First-principles data

HSE06 run on ScCrAs2 (R-3m) finished: magnetic moment = 0.73 μB per atom
vdW-DF-C09 run on CoNi (R-3m) finished: magnetic moment = 1.10 μB per atom; vs expt.: CoNi (alloy, Fm-3m): saturation moment per atom 1.235 μB (magnetic induction)
HSE12s run on AuPt₂Fe(11-20) surface (#166), 6.9 Å film finished: magnetic moment = 1.04 μB per atom
LDA run on TiHfWS₆ (#149) finished: magnetic moment = 0.00 μB per atom